With DFT (PBE), we obtain for ordered Pb3P0.5As1.5 (space group R-3m) ((0001) in-plane biaxial strain of +0.5%) an E_strained − E_unstrained of 0.178 meV/atom and a mean in-plane normal stress in the tension-positive convention of 0.192 GPa. Calculations on ScTaO4 (scandium tantalum oxide) (space group P-4m2) with MACE-MPA-0 (machine-learned potential) yield an atomic volume of 10.8 Å3/atom. Calculations on beta-Fe2PO5 with DFT-LDA yield a N(E) within ~0.4 eV of E_F of 0.592 states/eV per atom and a largest on-site spin moment of 3.492 μB. As measured, Fe2PO5 (Pnma) has an ordered moment of 4.22 μB (for Fe, the larger of two iron sites, at 12.1 K). Calculations on WMoS3Te (space group P3m1) ((0001) in-plane biaxial strain of +1.6%) with DFT-LDA (remark: doubtful: the gap is so narrow that the bands may be crossed or inverted) yield a calculated bandgap energy of 0.09 eV.